{"formula": "ScBC", "sg": "P63/mmc", "case": "neutral C interstitial, 24-atom cell, from the pure elements", "xc": "DFT-PBEsol", "defect formation energy [eV]": 5.78}
{"formula": "ZnGeAs2", "sg": "R3m, No. 160", "xc": "PBE+D3(BJ)", "DOS near E_F (about ±0.2 eV) [states/eV per atom]": 0.154, "average Fermi velocity [10⁵ m/s]": 4.777}
{"formula": "GaCl2", "sg": "Pnna", "case": "(001) surface, 14.2 Å film", "xc": "DFT-PBEsol", "IP [eV]": 7.00}
{"formula": "K2RhF6", "sg": "P-3m1, No. 164", "case": "(10-10) slab, thickness t = 9.9 Å", "xc": "DFT-PBEsol", "E_vac − E_F [eV]": 5.27}
{"formula": "2H-AlP", "case": "neutral V_Al, 36-atom simulation cell, Al-rich chemical potentials", "xc": "DFT-PBEsol", "defect formation energy [eV]": 5.11}
{"formula": "CaSO4", "sg": "F-43m, No. 216", "case": "(110) slab, thickness t = 9.0 Å", "xc": "PBE+D4", "remark": "doubtful: it includes the strain energy of another functional's geometry", "surface formation energy [J/m^2]": 0.43}
{"formula": "TiSiGe", "sg": "P2/c, No. 13", "case": "(001) slab, thickness t = 12.0 Å", "xc": "DFT-PBEsol", "DOS near E_F (about ±0.2 eV) [states/eV per atom]": 0.572}
{"formula": "BC8 Ge", "xc": "Tersoff (force field)", "atomic volume [A^3/atom]": 21.0, "observed": "Ge (Fd-3m): volume 22.63 Å³/atom (diffraction)"}
{"formula": "ordered Sn0.5Ge0.5Se", "sg": "Pmc21, No. 26", "case": "2D sheet, 1-layer-thick film", "xc": "PBE0@PBE", "remark": "doubtful", "IP [eV]": 5.35}
{"formula": "BaPbTi2O6", "sg": "P4mm, No. 99", "case": "neutral V_Ti, cell size N_atoms = 30", "xc": "DFT-PBEsol", "mean outward relaxation of the nearest neighbours around the defect [angstrom]": 0.244, "largest host-atom relaxation distance [angstrom]": 1.310}
{"formula": "ordered Cd0.75Zn0.25S", "sg": "P-43m, No. 215", "case": "neutral V_Zn, 32-atom supercell, elemental reference states", "xc": "PBE+D3(BJ)", "remark": "doubtful: it includes the strain energy of another functional's geometry", "defect formation energy [eV]": 4.26}
{"formula": "Nb3MoN4", "sg": "Pmm2", "case": "neutral Mo vacancy, 32-atom cell", "xc": "SCAN", "DOS near E_F (about ±0.4 eV) [states/eV per atom]": 0.191}
{"formula": "WGeSi", "sg": "I4mm, No. 107", "case": "(100) slab, thickness t = 8.1 Å", "xc": "optB88-vdW", "E_vac − E_F [eV]": 4.92}
{"formula": "CaF2-type PtAl2", "case": "neutral V_Pt, cell size N_atoms = 48", "xc": "DFT-PBEsol", "DOS near E_F (about ±0.4 eV) [states/eV per atom]": 0.375}
{"formula": "MnP-type PtSi", "xc": "optB86b-vdW", "DOS near E_F (about ±0.4 eV) [states/eV per atom]": 0.253}
{"formula": "Hf2Au", "sg": "I4/mmm", "xc": "PET-MAD-S 1.6 (machine-learned potential)", "atomic volume [A^3/atom]": 20.2, "observed": "volume 20.19 Å³/atom (diffraction)"}
{"formula": "AuBr", "sg": "P42/ncm, No. 138", "xc": "PBE+D3(BJ)", "remark": "doubtful", "reciprocal of the direction-averaged inverse hole effective mass [m₀]": 0.704}
{"formula": "ordered InSe0.5Te0.5", "sg": "Cm, No. 8", "xc": "PBE+D3(BJ)", "a-axis length [angstrom]": 7.257, "cell parameter along the b axis [angstrom]": 4.189, "unit cell dimension c [angstrom]": 8.819, "density [g/cc]": 5.617, "avg. NN distance r_NN [angstrom]": 2.755, "average nearest-neighbor distance around Te (CN = 3) [angstrom]": 2.825}
{"formula": "ordered Sn0.2Si0.8C", "sg": "P3m1, No. 156", "case": "P_C (site 3 of 5), substitution level 1/15", "xc": "PW91", "remark": "doubtful", "total spin magnetic moment of the cell [μ_B]": 0.202, "maximum spin magnetic moment on a single atom [μ_B]": 0.025}
{"formula": "rhombohedral GeTe", "case": "(11-20) slab, thickness t = 8.4 Å", "xc": "DFT-PBE", "surface formation energy [J/m^2]": 0.20}
{"formula": "3R-NbSe2", "sg": "R3m", "case": "sheet, 2 layers", "xc": "DFT-r2SCAN", "remark": "doubtful: the result may have an error that comes from the set-up or the analysis", "E_vac − E_F [eV]": 5.71, "observed": "NbSe2 (P63/mmc): work function 5.9 eV"}
{"formula": "Li2AuGe", "sg": "F-43m, No. 216", "case": "neutral Au_Li (next to 4 Ge and 4 Li), cell size N_atoms = 32", "xc": "DFT-r2SCAN", "DOS near E_F (about ±0.4 eV) [states/eV per atom]": 0.225}
{"formula": "SrBiO2Br", "sg": "Cmcm, No. 63", "case": "(100) slab, thickness t = 8.8 Å", "xc": "DFT-PBE", "avg. NN distance r_NN [angstrom]": 2.438, "film thickness t from the outermost nuclear positions [angstrom]": 8.660, "minimum distance between any two atoms [angstrom]": 2.090}
{"formula": "ordered CuAl0.5Ga0.5S2", "sg": "I-4, No. 82", "xc": "PBE+D3", "remark": "doubtful: it includes the strain energy of another functional's geometry", "formation energy per atom [eV per atom]": -0.84}
{"formula": "InAl2SbAs2", "sg": "Imm2", "case": "(100) surface, 6.3 Å film", "xc": "DFT (LDA)", "electron affinity [eV]": 4.99}
{"formula": "ordered Sc0.5Ga0.25Al0.25N", "sg": "I-4, No. 82", "case": "Pb_Sc (site 2 of 2), dopant: Pb, 10%", "xc": "DFT-PBEsol", "a-axis length [angstrom]": 4.715, "unit cell dimension c [angstrom]": 9.143, "average bond length at the dopant site (4 nearest neighbors) [angstrom]": 2.308, "ΔV/V (per-atom volumes) [%]": 1.526}
{"formula": "PbSnSTe", "sg": "R3m, No. 160", "xc": "PET-OMat-S (machine-learned potential)", "remark": "without LO-TO splitting", "highest optical phonon frequency at Γ [1/cm]": 161}
{"formula": "C15 HfZn2", "sg": "Fd-3m", "case": "neutral O interstitial, 24-atom cell, Zn-rich", "xc": "DFT-r2SCAN", "remark": "doubtful", "defect formation energy [eV]": -3.32}
{"formula": "Hf2TeSO10", "sg": "Pmc21", "xc": "SevenNet-l3i5 (machine-learned potential)", "atomic volume [A^3/atom]": 17.7}
{"formula": "D03-ordered Fe3Al", "case": "Mn_Fe (next to 8 Fe), substitution level 1/24", "xc": "DFT-PBE", "a-axis length [angstrom]": 5.737, "average bond length at the dopant site (8 nearest neighbors) [angstrom]": 2.482, "ΔV/V (per-atom volumes) [%]": -0.079}
{"formula": "Cs2TiCl6", "sg": "Fm-3m, No. 225", "case": "S_Cl, substitution level 1/24", "xc": "DFT (LDA)", "energy of substitution [eV]": 3.00}
{"formula": "W2MoS5Se", "sg": "Cm", "case": "sheet, 2 layers", "xc": "PBE+D3(BJ)", "remark": "doubtful", "IP [eV]": 5.42}